PBEsol run on rhombohedral aluminium carbide (R-3m), P = 20 GPa finished: volume = 10.4 Å³/atom; vs measured: Al4C3 (R-3m) at ambient pressure: volume = 11.42 Å³/atom (diffraction)
MACE-MPA-0 (machine-learned potential) run on IrRu (P-3m1) finished: formation energy = -0.01 eV per atom
PBEsol run on CsAu3Se2 (P-3m1) finished: volume = 29.6 Å³/atom; vs measured: volume = 29.64 Å³/atom (diffraction)
LDA run on AsBGaN (P-6m2), -1% isotropic strain within the (0001) plane finished: volume = 15.1 Å³/atom